Q: What does PBEsol+DMFT give for CrGa2S4 (P-3m1)?
A: The largest long-lived d-shell local moment in the paramagnetic state is 3.878 μB and the maximum instantaneous local moment of a d shell is 3.982 μB.

Task: estimate the PET-MAD-S 1.6 (machine-learned potential) result for ordered Zn0.5Cd0.5At2 (I-4) (1 + 1 superlattice).
Answer: θ_D from elastic constants 82.56 K

Q: What does HSE06+BSE give for CsNO3 (Pmmn) (+2% biaxial strain in the (100) plane)?
A: The electron–hole binding energy of the lowest direct excitonic state is 4.152 eV.

Task: estimate the r2SCAN+D3(BJ) result for Ga3TeSe2 (Cm) (+0.5% biaxial strain in the (001) plane).
Answer: d_max from Te to its first coordination shell 2.655 Å and (001) out-of-plane strain -0.148 %

Task: estimate the HSEsol result for TiWMo2Si8 (Pmmm).
Answer: V/N 13.2 Å3/atom

Q: What does DFT-PBEsol give for Rb3RhH6 (Fm-3m) (-2.4% uniaxial strain along [110])?
A: The frequency of the lowest Γ-point optical mode (negative values denote imaginary frequencies) is 74.97 cm^-1, the average ε_∞ is 3.574 and the zero-frequency electronic refractive index (directional average) is 1.891.

Task: estimate the DFT-r2SCAN result for TlZnRhI6 (P312).
Answer: harmonic mean of the directional hole effective masses 1.176 m_e

Task: estimate the PET-OMat-S (machine-learned potential) result for W2Mo2Al3Pt (Cmm2).
Answer: V/N 15.5 Å3/atom

Task: estimate the DFT-PBEsol result for marcasite-type OsP2 (Pnnm).
Answer: V/N 14.5 Å3/atom
Experimentally, it has a volume of 14.64 Å³/atom (diffraction).

Q: What does r2SCAN+rVV10 give for ordered MgSe0.125Te0.875 (P3m1)?
A: The V/N is 32.4 Å3/atom.

Task: estimate the DFT-PBEsol result for SrZrO3 (C2/m).
Answer: calculated E_gap 3.77 eV

Q: What does SevenNet-l3i5 (machine-learned potential) give for Cu2CdSiS2Se2 (Fmm2) (at 1 GPa) (remark: without LO-TO splitting)?
A: The highest-frequency Γ mode without LO–TO splitting is 450 cm^-1.

Q: What does DFT-r2SCAN give for ordered AgGa0.5Al0.5O2 (Pnnm)?
A: The mass density is 6.801 g cm⁻³, the average nearest-neighbour interatomic distance is 1.976 Å, the lattice parameter a is 5.087 Å, the cell length b is 12.34 Å, the lattice constant c is 2.930 Å and the mean bond length between the Ag site and its 2 nearest neighbours is 2.106 Å.

Q: What does DFT-PBEsol give for CoN (F-43m) (at 6 GPa)?
A: The DOS within ~0.2 eV of E_F is 0.692 states/eV per atom and the average band velocity magnitude at E_F is 5.120 10⁵ m/s.

Q: What does DFT-r2SCAN give for Nb5Cu (P4/mmm)?
A: The frequency of the lowest Γ-point optical mode (negative values denote imaginary frequencies) is 77.67 cm^-1.

Q: What does DFT-PBEsol give for Hf2MoSi6 (C222)?
A: The θ_D from elastic constants is 546.5 K.

Q: What does DFT-PBEsol give for Ti3Ta2NbFe3Ru3 (Cmm2)?
A: The longitudinal sound speed in the polycrystalline material is 5.714 km s⁻¹, the S-wave velocity of the polycrystalline material is 2.884 km s⁻¹ and the θ_D from elastic constants is 399.0 K.

Task: estimate the DFT-PBEsol result for IrPt4 (I4/m) (+2% uniaxial strain along [110], other dimensions held) (remark: without LO-TO splitting).
Answer: highest-frequency Γ mode without LO–TO splitting 174 cm^-1

Task: estimate the DFT-r2SCAN result for ordered CdS0.75Te0.25 (P3m1).
Answer: V/N 27.6 Å3/atom

Task: estimate the DFT-PBEsol result for LuScB2O6 (R-3) (-0.5% uniaxial strain along [0001]) (remark: without LO-TO splitting).
Answer: highest-frequency Γ mode without LO–TO splitting 1228 cm^-1

Task: estimate the DFT-r2SCAN result for ordered In0.5Al0.5P0.75As0.25 (R3m).
Answer: frequency of the lowest Γ-point optical mode (negative values denote imaginary frequencies) 42.29 cm^-1

Q: What does DFT-r2SCAN give for Rh2Ir (Immm) (remark: without LO-TO splitting)?
A: The highest-frequency Γ mode without LO–TO splitting is 202 cm^-1.

Task: estimate the AM05 result for CaF2 (Fm-3m) (+2.25% shear strain between [110] and [001]).
Answer: strain-induced change in total energy 0.690 meV per atom and shearing stress 0.736 GPa

Q: What does HSEsol give for TiTa2Ru3 (P4/mmm)?
A: The DOS within ~0.2 eV of E_F is 0.772 states/eV per atom.